Simulation summary

Q: What does MACE-MPA-0 (machine-learned potential) give for Ba1 Ca1 Ge2 Mg1 O8 Sr1 (P3m1) (remark: without LO-TO splitting)?
A: The highest phonon wavenumber at q = 0 (without LO–TO splitting) is 794 cm⁻¹.

Task: estimate the LDA result for LiAuSb (P-43m).
Answer: density ρ 8.615 g/cm3, average nearest-neighbor distance ⟨d_NN⟩ 2.729 Å and unit-cell parameter a 6.309 Å

Q: What does PET-OMAD-S (machine-learned potential) give for In2B2PSb3 (P3m1)?
A: The incompressibility is 65 GPa.

Task: estimate the GGA-PBEsol result for tetragonal PbTiO3 (remark: doubtful).
Answer: conduction-band effective mass 0.84 mₑ

Task: estimate the GGA-PBE result for ordered Ge0.5Si0.5O2 (C2) (-1.5% uniaxial strain along [100]).
Answer: elastic strain energy 0.710 meV/atom and uniaxial stress (tension positive) -0.841 GPa

Task: estimate the r²SCAN result for Br6 Rb2 Se1 (Fm-3m) (on the lattice of K2SeBr6).
Answer: incompressibility 18 GPa

Q: What does PBE+D3 give for K5 Li1 Se3 (P-62m)?
A: The average volume per atom is 34.6 A^3/atom.

Q: What does PET-OMAD-S (machine-learned potential) give for Al1 N1 (+1% uniaxial strain along [1-100])?
A: The elastic strain energy is 1.002 meV/atom and the uniaxial stress (tension positive) is 3.087 GPa.

Task: estimate the LDA result for Bi1 Ca2 O6 Ta1 (Pmm2).
Answer: conduction-band effective mass 2.51 mₑ

Task: estimate the GGA-PBEsol result for PdPtS2 (Pmm2) (remark: doubtful: it includes the strain energy of another functional's geometry).
Answer: E_f -0.42 eV/atom

Q: What does r²SCAN+D3(BJ) give for BrF3 (Cmc21) (+0.5% biaxial strain in the (001) plane)?
A: The theoretical min. direct gap is 2.730 eV.

Task: estimate the SevenNet-l3i5+D3(BJ) (machine-learned potential) result for Al1 O6 Pb2 Ta1 (P4/mmm).
Answer: polycrystalline shear modulus in the Voigt-Reuss-Hill approximation 99.69 GPa, VRH Young's modulus 252.3 GPa, C11 330.6 GPa, C12 106.3 GPa, C13 115.8 GPa and C33 278.8 GPa

Task: estimate the LDA result for cubic perovskite BaZrO3 (started as R3m).
Answer: polycrystalline shear modulus in the Voigt-Reuss-Hill approximation 103.9 GPa, VRH Young's modulus 260.3 GPa, C11 349.9 GPa, C12 88.27 GPa and C44 88.97 GPa
In experiments on it, the shear modulus is 103 GPa and the Young's modulus is 240.5 GPa (polycrystal, 96% dense, 298 K).

Q: What does GGA-PBE give for Co2 V1 (P-3m1)?
A: The magnetic moment per atom is 0.56 μB per atom.

Task: estimate the HSEsol result for O6 Si2 Ti1 (C222).
Answer: theoretical band gap E_g 5.99 eV

Q: What does MACE-MPA-0 (machine-learned potential) give for Ti2Pt2GeSi (R3m) (+0.8% biaxial strain in the (0001) plane)?
A: The average volume per atom is 17.7 A^3/atom.